Computed values

crystal; space group; case; method; remark; result; experiment
GaB₃N₃P; No. 25; -; GFN1-xTB (tight binding); -; electron band mass 0.73 m_e; -
Mo₃Pt; No. 221; -; PBEsol; -; cell volume per atom 15.1 Å^3/atom; Mo3Pt (Pm-3n): volume = 15.50 Å³/atom (diffraction)
Hf₃SnO₈; No. 115; using the Hf₃TiO₈ cell parameters; PBE; -; "mean nearest-neighbour distance 2.049 Å; average distance from the Sn site to its 4 nearest neighbors 2.054 Å"; -
TiTaMo4; P2/m; +0.75% biaxial strain in the (001) plane; r2SCAN; -; "DOS within ~0.2 eV of E_F 0.776 states/eV per atom; strain energy 1.612 meV atom⁻¹; half-trace of the in-plane stress tensor (compression negative) 2.402 GPa"; -
Sr₂HfSnO₆; No. 87; uniaxial [110] strain of -3%, laterally clamped; r2SCAN; -; calculated direct band gap 4.895 eV; -
AlCu; No. 11; (010) in-plane biaxial strain of +2%; PET-MAD-S 1.6 (machine-learned potential); -; cell volume per atom 13.8 Å^3/atom; unstrained AlCu (C2/m): volume = 14.03 Å³/atom (diffraction)
Cd₂SnGeO₆; No. 146; -; mBJ; -; hole effective mass (harmonic mean over directions) 2.338 m_e; -
WV2MoO10; -; sheet, +1% biaxial strain in its plane; rev-vdW-DF2; -; largest local spin magnetic moment μ_spin 0.903 Bohr magnetons; -
LiF₂; -; atomically thin sheet; BLYP; doubtful; DOS within ~0.4 eV of E_F 1.370 states/eV per atom; -
HfSnS₄; No. 74; -; r2SCAN; -; electron band mass 0.24 m_e; -
Co4N; Pm-3m; on the lattice of Mn4N; PBEsol; -; bulk modulus B_0 235 GPa; -
W₄MoCAs₄; No. 156; -; PBEsol; -; DOS within ~0.2 eV of E_F 0.482 states/eV per atom; -
BaSrZrTiO₆; No. 216; (001) in-plane biaxial strain of +1%; MACE-MPA-0 (machine-learned potential); -; "strain energy 2.652 meV atom⁻¹; half-trace of the in-plane stress tensor (compression negative) 3.002 GPa"; -
In4Si3O12; I-43d; -; MACE-MPA-0 (machine-learned potential); -; lowest zone-center optical phonon frequency (negative if imaginary) -43.84 cm-1; -
La₄Zr₃O₁₂; No. 148; -; PBE; -; cell volume per atom 14.1 Å^3/atom; -
simple cubic Si; -; -; r²SCAN+D4; -; "C44 17.96 GPa; Poisson's ratio from the Hill-averaged bulk and shear moduli 0.364"; Si (amorphous): Poisson's ratio = 0.22 (298 K)
CaF2-type PtGa₂; -; -; PBE+SOC; -; "DOS within ~0.2 eV of E_F 0.425 states/eV per atom; ⟨v_F⟩ 9.341 10⁵ m/s"; -
ScPdSn; F-43m; -; MACE-MPA-0 (machine-learned potential); without LO-TO splitting; highest optical phonon frequency at Γ 175 cm-1; -
SiCl₃; No. 12; under +2.25% shear between [010] and [100]; r²SCAN+rVV10; -; calculated direct band gap 5.455 eV; -
Ba₂FeTaO₆; No. 123; using the Ba₂ScTaO₆ cell parameters; revPBE; -; net magnetization 0.44 Bohr magnetons per atom; -
Sc₂GaAlO₆; No. 146; -; PBE; -; E_form -2.96 eV per atom; -
GeSi11; Cm; +3.6% biaxial strain in the (001) plane; GFN1-xTB (tight binding); -; cell volume per atom 23.2 Å^3/atom; -
AgCoTi₂F₁₁; No. 12; -; PBE+U; -; cell volume per atom 13.7 Å^3/atom; -
GdGa₂AlO₆; No. 146; uniaxial strain ∥ [0001]: -1.5%; PBEsol; -; mean ε_trans 0.314 %; -
Hf8C5; R-3m; -; revTPSS; -; DOS within ~0.4 eV of E_F 0.401 states/eV per atom; -
LiBiO₃; No. 167; -; MACE-MPA-0 (machine-learned potential); without LO-TO splitting; highest optical phonon frequency at Γ 635 cm-1; -
CsLaS₂; No. 166; (0001) in-plane biaxial strain of +3%; PBEsol; -; "unit-cell edge length a 4.411 Å; unit-cell edge length c 23.25 Å; density 4.272 g/cc; mean nearest-neighbour distance 3.074 Å; shortest bond length from Cs to its first coordination sphere 3.528 Å; longest center-to-vertex distance in the Cs coordination polyhedron 3.528 Å"; unstrained CsLaS2 (R-3m): a = 4.303, c = 24.088 Å
SrCd3F8; Pm-3m; at 6 GPa; HSE06@PBE; -; calculated electronic band gap 5.77 eV; -
Hf3N4; Fd-3m; -; PBEsol; -; "lowest zone-center optical phonon frequency (negative if imaginary) 63.30 cm-1; linear birefringence (e-ray index minus o-ray index) 0.000"; -
BaNiS₂; No. 129; uniaxial [110] strain of +2%, laterally clamped; vdW-DF2; -; "DOS within ~0.2 eV of E_F 0.652 states/eV per atom; strain energy 3.853 meV atom⁻¹; uniaxial stress (tension positive) 2.464 GPa"; -
Sr₂RuSnO₆; No. 87; (100) in-plane biaxial strain of +1%; PBE; not the ground state; cell volume per atom 13.3 Å^3/atom; -
LiOH; No. 129; (001) in-plane biaxial strain of -1%; PET-OMat-S+D3(BJ) (machine-learned potential); -; cell volume per atom 8.3 Å^3/atom; unstrained LiOH (P4/nmm): volume = 9.08 Å³/atom (diffraction)